Computed values

formula	space group	system	theory	remark	net magnetic moment μ [μB per atom]	expt.
fluorite-type americium(IV) oxide	-	-	GGA-PBEsol	-	1.7	-
Fe$_{6}$B$_{3}$N$_{2}$	#166	at 6 GPa	r²SCAN	-	1.3	-
Ru$_{3}$Co$_{2}$Rh$_{3}$	#25	at 5 GPa	BEEF-vdW	-	0.4	-
BaCu$_{3}$O$_{4}$	#65	+0.75% uniaxial strain along [001]	r2SCAN-L	doubtful	0.1	-
ScIrCoGe	#216	at 10 GPa	SCAN+rVV10	-	0.3	-
Mn$_{6}$Te$_{5}$S	#146	+1.6% uniaxial strain along [11-20], other dimensions held	HSE	-	0.0	-
MnPt$_{3}$Co$_{2}$	#6	on the lattice of MnFe3Co2	r²SCAN	-	1.4	-
EuZnIn	#44	+1.6% biaxial strain in the (001) plane	GGA-PBEsol	-	2.3	unstrained EuZnIn (alloy, Imma): saturation moment per atom 2.333 μB (in a saturating field, 5 K, magnetisation)
MnPtGe	#194	-	DFT-LDA	-	1.0	MnPtGe (P-62c): saturation moment per atom 1.1 μB (powder, 1.8 K, SQUID magnetometry)
IrCo$_{2}$Cu$_{2}$Al	#44	at 12 GPa	r²SCAN	-	0.6	-
Ca$_{2}$RhZnO$_{6}$	#12	-	GGA-PBEsol	-	0.3	-
MgBeMn$_{2}$Te$_{4}$	#160	-	GGA-PBEsol	not the ground state	1.2	-
Ba$_{2}$RuFeO$_{6}$	#225	-	HSE	-	0.8	-
CaEuFe$_{4}$Si$_{4}$	#65	-2% biaxial strain in the (010) plane	SCAN+rVV10	-	1.1	-
MnCo$_{5}$Ga$_{4}$	#123	-	PBEsol+SOC	-	0.5	-
NpNi$_{2}$	#166	+1.5% uniaxial strain along [0001]	HSE	-	0.0	unstrained NpNi2 (Laves phase, Fd-3m): saturation moment per atom 0.367 μB (polycrystal, 5 K, extrapolated to saturation)